{"formula": "PtHf2Se3STe2", "sg": "Cm, No. 8", "case": "+2% equibiaxial strain in (001)", "xc": "rVV10", "strain-induced change in total energy [meV per atom]": 6.777, "average in-plane stress (tensile positive) [GPa]": 2.042}
{"formula": "SnPb4S4Se", "sg": "R-3m, No. 166", "case": "+2% equibiaxial strain in (0001)", "xc": "HSE06 hybrid DFT", "theoretical lowest direct bandgap [eV]": 0.650, "strain-induced change in total energy [meV per atom]": 5.469, "average in-plane stress (tensile positive) [GPa]": 1.614}
{"formula": "beta-K2SO4-type barium orthosilicate", "xc": "DFT (PBEsol)", "E_f [eV/atom]": -3.08, "observed": "formation enthalpy -549.03 kcal/mol (298 K)"}
{"formula": "GaRu2P", "sg": "P4/mmm, No. 123", "xc": "PET-MAD-S 1.6 (machine-learned potential)", "Voigt–Reuss–Hill shear modulus [GPa]": 83.81, "Young's modulus E in the Hill approximation [GPa]": 223.5, "elastic constant C11 [GPa]": 423.0, "elastic constant C12 [GPa]": 125.1, "elastic constant C13 [GPa]": 145.4, "elastic constant C33 [GPa]": 340.7}
{"formula": "YCN2F", "sg": "Cmcm, No. 63", "xc": "DFT (PBEsol)", "m_e* [m0]": 0.54}
{"formula": "Au2BrI", "sg": "P-421m, No. 113", "case": "-0.5% uniaxial strain parallel to [110]", "xc": "PET-MAD-S 1.6+D3(BJ) (machine-learned potential)", "volume per atom [Å3/atom]": 29.4}
{"formula": "SnCSi", "sg": "P3m1", "xc": "HSE06 hybrid DFT", "volume per atom [Å3/atom]": 17.6}
{"formula": "GaAlCdSe3Te", "sg": "P1, No. 1", "xc": "PET-OMat-S (machine-learned potential)", "volume per atom [Å3/atom]": 28.7}
{"formula": "magnesium metasilicate post-perovskite", "case": "-1% uniaxial strain parallel to [010]", "xc": "PET-OMat-S+D3(BJ) (machine-learned potential)", "strain-induced change in total energy [meV per atom]": 0.967, "uniaxial normal stress (compression negative) [GPa]": -3.814}
{"formula": "BaSiN2", "sg": "I-42d, No. 122", "case": "+0.8% equibiaxial strain in (110)", "xc": "HSE06 hybrid DFT", "volume per atom [Å3/atom]": 14.4, "observed": "unstrained BaSiN2 (Cmce): volume 15.09 Å³/atom (150 K, diffraction)"}
{"formula": "CaLaZnCu", "sg": "P3m1", "xc": "optPBE-vdW", "DOS near E_F (about ±0.2 eV) [states/eV per atom]": 0.981}
{"formula": "In2Zn2O5", "sg": "R3m, No. 160", "xc": "MACE-MPA-0 (machine-learned potential)", "lowest Γ-point phonon frequency excluding acoustic modes (imaginary reported as negative) [cm-1]": 59.28}